TiTaIr₄ (F4̄3m, no. 216) / DFT-PBE / mean atomic volume: 16 Å3/atom
rock salt NbC, P = 4.5 GPa / RPBE / mean atomic volume: 11 Å3/atom [observed: NbC (Fm-3m) at ambient pressure: volume = 11.16 Å³/atom (diffraction)]
LaNiAsO (P4/nmm, no. 129), P = 4 GPa / DFT-PBEsol / mean atomic volume: 16 Å3/atom
CuPt-ordered Ga₂PAs (R3m, no. 160) / PET-OMAD-S+D3(BJ) (machine-learned potential) / mean atomic volume: 21 Å3/atom